DFT results

Compound, Symmetry, Case, Theory, Remark, Result, observed
w-boron nitride, -, -, GFN1-xTB (tight binding), -, C44 308.7 GPa; Hill-averaged Poisson ratio 0.145; calculated Vickers hardness (empirical relation) 54.53 GPa; vL (polycrystal) 15.79 km s⁻¹; S-wave velocity of the polycrystalline material 10.18 km s⁻¹; Debye temperature from elastic constants 1840 K, "Knoop hardness 3400 kgf/mm² (wurtzite), longitudinal speed of sound 16000 m/s (wurtzite, orientational average, inelastic X-ray scattering), transverse speed of sound 11450 m/s (wurtzite, orientational average, inelastic X-ray scattering), Debye temperature 1460 K (w-BN (wurtzite)); BN (cubic, F-43m): Poisson's ratio 0.12 (polycrystal, 298 K)"
bcc elemental tantalum, -, +0.75% biaxial strain in the (001) plane, PBEsol, -, average DOS within approximately ±0.2 eV of the Fermi level 1.317 states/eV per atom; avg. Fermi velocity vF 6.064 10⁵ m/s; Drude plasma energy ħω_p averaged over directions 9.022 eV; Drude plasma frequency for light polarized in the basal plane 8.956 eV; c-axis Drude plasma frequency 9.153 eV; direction-averaged ρλ 4.160 10⁻¹⁶ Ω m², "unstrained Ta (Im-3m): plasma energy 7.2 eV (295 K, Drude fit), plasma energy 6.2 eV"
NiAs-type titanium monoarsenide, "P63/mmc, no. 194", -, LDA, -, volume per atom 16.7 Å³/atom, -
elemental ruthenium, -, at 4.5 GPa, PET-OMAD-S (machine-learned potential), -, bulk elastic modulus 344 GPa, "Ru (hcp, P63/mmc) at ambient pressure: bulk modulus 320.8 GPa"
B1 potassium fluoride, -, -, PBE, -, bulk elastic modulus 30 GPa, "bulk modulus 31.6 GPa (NaCl structure, 298 K, from single-crystal elastic constants)"
GaAl2N3, P3m1, -, PET-OMAD-S (machine-learned potential), -, C44 94.95 GPa; Hill-averaged Poisson ratio 0.259; calculated Vickers hardness (empirical relation) 16.50 GPa; vL (polycrystal) 8.889 km s⁻¹; S-wave velocity of the polycrystalline material 5.071 km s⁻¹; Debye temperature from elastic constants 759.3 K, -
Nb3W3Al2, "R32, no. 155", -, PBEsol, -, E_f -0.12 eV/atom, -
wurtzite carborundum, -, +4.5% biaxial strain in the (10-10) plane, r²SCAN, -, calculated Eg^dir 4.267 eV, "unstrained SiC (cubic, F-43m): smallest direct gap 6.0 eV (300 K)"
InAlO3, "R3m, no. 160", -2.4% biaxial strain in the (0001) plane, PBEsol on HSE06 bands + spin-orbit coupling, -, "300 K electron mobility averaged over x, y and z 324.5 cm²/(V s); directionally averaged electron mobility in the plane of the applied strain at room temperature 330.1 cm²/(V s); electron mobility perpendicular to the strained plane at room temperature 313.2 cm²/(V s)", -
B3Sb2As, "Imm2, no. 44", -, PBEsol, -, bulk elastic modulus 116 GPa, -
ZnSiN2, R-3m, +0.8% biaxial strain in the (0001) plane, PBE, -, calculated VBM–CBM gap 2.04 eV, -
YNiSb, F-43m, +3.6% biaxial strain in the (001) plane, HSEsol, -, calculated Eg^dir 1.167 eV, -
zinc-blende ZnS, F-43m, -, PBE+D4+U, -, harmonic mean of the directional hole effective masses 0.406 m_e, "hole mass 0.59 m_e (zincblende, 300 K)"
B1 yttrium(III) nitride, -, -, PET-OMAD-S (machine-learned potential), -, bulk elastic modulus 157 GPa, -
HfMoN2, "P-6m2, no. 187", -, WC, -, average DOS within approximately ±0.2 eV of the Fermi level 0.632 states/eV per atom; avg. Fermi velocity vF 2.881 10⁵ m/s, -
α-germanium(II) telluride, -, -, PET-OMat-S (machine-learned potential), -, volume per atom 28.4 Å³/atom, GeTe (Fm-3m): volume 27.27 Å³/atom (diffraction)
iridium monosilicide, "Pnma, no. 62", on the lattice of NiSi, PBEsol, -, calculated VBM–CBM gap 0.00 eV, -
B2 ScCd, -, -, PET-OMat-S (machine-learned potential), -, volume per atom 22.3 Å³/atom, -
aluminium nitride, -, "-2.25% biaxial strain in the (0001) plane, other dimensions held", PBEsol, -, effective mass of electrons 0.32 m_e, -
magnesium germanium nitride, "R-3m, no. 166", -, PBEsol, -, cell length a 2.965 Å; unit cell dimension c 14.92 Å; density 5.478 g/cc; mean nearest-neighbour distance 2.079 Å; smallest first-neighbour distance of nitrogen 2.040 Å; longest N–X distance (X = first-shell neighbor) 2.197 Å, "MgGeN2 (Pna21): density 4.41 g/cm³ (X-ray density, X-ray powder diffraction)"
B2 ZrRu, -, -3% biaxial strain in the (001) plane, PBEsol, doubtful, avg. Fermi velocity vF 6.232 10⁵ m/s, -
chalcopyrite copper thiogallate, -, -, PBEsol, -, bulk elastic modulus 87 GPa, bulk modulus 97 GPa (chalcopyrite)
fluorite-type AuGa2, -, +2.4% uniaxial strain along [001], CHGNet 0.3.0 (machine-learned potential), -, frequency of the lowest Γ-point optical mode (negative values denote imaginary frequencies) 42.70 1/cm, -
2H-copper indium oxide, -, at 4 GPa, PBEsol, -, volume per atom 13.3 Å³/atom, CuInO2 (R-3m) at ambient pressure: volume 13.60 Å³/atom (diffraction)
NaAsCO, "R3m, no. 160", -, r²SCAN, -, harmonic mean of the directional hole effective masses 1.502 m_e, -
wurtzite zinc telluride, "P63mc, no. 186", -, HSE06@PBE, -, calculated VBM–CBM gap 2.23 eV, "ZnTe (P63mc): band gap 2.3 eV (nanostructure, micro-photoluminescence of single nanowires at room temperature)"
HAlO2, Pmn21, +3% biaxial strain in the (001) plane, GW (G0W0 from PBE), -, calculated Eg^dir 8.091 eV, -
hcp K, P63/mmc, -, RPBE, -, calculated VBM–CBM gap 0.00 eV, "K (phase not stated): band gap 0 eV (a metal, no gap)"
α-nickel sulphide, "P63/mmc, no. 194", -2.4% uniaxial strain along [1-100], PBEsol, -, electron-phonon coupling strength λ 0.756; electronic MFP λe (T = 300 K) 3.110 nm, -
NbWCo6, "P-6m2, no. 187", -, PBEsol, -, E_f -0.19 eV/atom, -
TaHf2N3, P-6m2, on the lattice of TaNb2N3, r²SCAN, -, phonon-limited in-plane resistivity ρab at room temperature 30.96 μΩ cm; e-ph resistivity at room temperature (I ∥ c) 59.17 μΩ cm; electron-phonon coupling strength λ 0.686; electronic MFP λe (T = 300 K) 3.268 nm, -
niobium monophosphide, "Cmcm, no. 63", -, PBEsol, -, density 6.890 g/cc; mean nearest-neighbour distance 2.480 Å; cell length a 3.157 Å; cell parameter along the b axis 8.853 Å; unit cell dimension c 4.273 Å; average of the 2 shortest interatomic distances from the P site 2.493 Å, "NbP (tetragonal, I41md): density 6.5 g/cm³ (298 K)"